Zr5Ge3N (space group P63/mcm), B substituting for N, 1 in 4 by DFT-r2SCAN -> ΔE<sub>sub</sub> 2.80 eV
IrRhCo<sub>2</sub> intermetallic (space group I-4m2), neutral V<sub>Ir</sub>, 36-atom cell, chemical potentials of the pure elements by DFT-r2SCAN -> E<sub>f</sub> 1.44 eV
titanium sulfide (TiS<sub>3</sub>) (space group P2<sub>1</sub>/m), Bi<sub>S</sub> (site 2 of 3), site fraction 1/24 by HSE06+D3(BJ) -> calculated width of the largest electronic gap close to E<sub>F</sub> 0.304 eV, calculated energy separation between the highest filled and lowest empty states 0.304 eV, net spin magnetisation per cell 1 μ_B, maximum local spin moment 0.326 μ_B [observed: undoped TiS3 (P21/m): band gap = 1.3 eV]
indium gallium selenide (InGa<sub>3</sub>Se<sub>4</sub>), Ge<sub>Ga</sub> (site 3 of 3) in a sheet, site fraction 1/12 by DFT-HSE06 (remark: doubtful: it includes the strain energy of another functional's geometry) -> ΔE<sub>sub</sub> 2.09 eV
MgTaRh<sub>2</sub> intermetallic (space group P4/mmm) by MACE-MPA-0 (machine-learned potential) -> G<sub>H</sub> 54.82 GPa, VRH-averaged elastic modulus E 144.4 GPa, elastic tensor component C<sub>11</sub> 218.0 GPa, elastic tensor component C<sub>12</sub> 65.86 GPa, elastic tensor component C<sub>13</sub> 112.4 GPa, elastic tensor component C<sub>33</sub> 166.0 GPa
TiHfAsP (space group P-3m1), (11-20) surface plane, 9.0 Å thick by DFT-PBEsol -> work function 4.14 eV
MoRh2 (space group Cmcm), neutral O interstitial, 36-atom cell by DFT-HSE06 -> density of states within about 0.4 eV of the Fermi energy 0.535 states/eV per atom
FeB-type TiSi, Ag<sub>Ti</sub>, site fraction 1/16 by AM05 -> density of states within about 0.4 eV of the Fermi energy 0.470 states/eV per atom
Pt3In2 (space group P63/mmc), Sr substituting for In (site 1 of 3), 1 in 16 by DFT-r2SCAN -> density of states within about 0.4 eV of the Fermi energy 0.239 states/eV per atom
AlGaAsSb (space group Cm) by PET-MAD-S 1.6 (machine-learned potential) -> G<sub>H</sub> 24.53 GPa, VRH-averaged elastic modulus E 65.00 GPa, isotropic Poisson ratio (VRH) 0.325, polycrystalline P-wave velocity 4.047 km/s, transverse wave speed c<sub>T</sub> in a polycrystalline solid 2.060 km/s, θ<sub>D</sub> from the mean sound velocity 248.8 K
MoSeTe (space group Imm2) by DFT (LDA) -> CBM effective mass 0.61 m_0
cadmium iodide (CdI<sub>2</sub>) (space group R-3m), nanosheet, 3L by HISS -> EA 3.61 eV
TaAg<sub>3</sub>SSe<sub>3</sub> (space group R3m), neutral Ag<sub>i</sub>, 32 atoms/cell by DFT-r2SCAN (remark: doubtful: the result may have an error that comes from the set-up or the analysis) -> largest displacement of a host atom 3.012 Å
Ba<sub>3</sub>Ag<sub>4</sub>Sn<sub>2</sub> intermetallic (space group C2/m), (1 1 0) surface plane, 8.9 Å thick by r2SCAN+SOC (remark: doubtful: it includes the strain energy of another functional's geometry) -> surface energy σ 0.76 J/m^2
tantalum niobium carbide (TaNb<sub>2</sub>C<sub>3</sub>) (space group P4/nmm) by optB88-vdW -> calculated bandgap 0.00 eV
BaLaAl2Ge2 (space group P-3m1) by r2SCAN+SOC -> calculated bandgap 0.00 eV
MgNiIn intermetallic (space group Pnma), (0 1 0) surface plane, 8.6 Å thick by HSE03 (remark: doubtful: it includes the strain energy of another functional's geometry) -> surface energy σ 0.99 J/m^2
zircon VLuO<sub>4</sub>, Ru<sub>V</sub>, site fraction 1/6 by DFT-r2SCAN -> calculated width of the largest electronic gap close to E<sub>F</sub> 1.365 eV, calculated energy separation between the highest filled and lowest empty states 0.225 eV [observed: undoped VLuO4 (I41/amd): band gap = 3.87 eV (luminescence excitation spectra)]
Sn<sub>3</sub>SiGe<sub>4</sub> (space group Cm), neutral V<sub>Ge</sub> (site 1 of 8), 48 atoms/cell by DFT-r2SCAN (remark: doubtful: a label or description may not fit the structure that was computed) -> density of states within about 0.4 eV of the Fermi energy 0.160 states/eV per atom
calcium iron nickel arsenide (CaFeNiAs<sub>2</sub>) (space group I-4m2) by PBEsol+SOC (remark: not the ground state) -> density of states within about 0.2 eV of the Fermi energy 0.629 states/eV per atom, maximum local spin moment 1.683 μ_B, largest orbital moment magnitude on any atom 0.051 μ_B
Ga<sub>3</sub>InN<sub>2</sub>As<sub>2</sub> (space group Cmm2), C<sub>N</sub>, site fraction 1/8 by DFT (LDA) (remark: doubtful: it includes the strain energy of another functional's geometry) -> ΔE<sub>sub</sub> 1.94 eV
YSc2N3 (space group P-3m1), neutral Sc-on-Y antisite, 24-atom cell, from the pure elements by DFT-r2SCAN -> E<sub>f</sub> -0.42 eV
InGa7 (space group I4/mmm) by PET-OMat-S (machine-learned potential) (remark: doubtful: it relaxed to a cell whose proportions differ from the given one's by over 8%) -> B<sub>0</sub> 46 GPa
CaCuO2 (space group Cmmm), neutral Cu vacancy (10-fold site), 32-atom cell by r2SCAN+D4 -> density of states within about 0.4 eV of the Fermi energy 0.268 states/eV per atom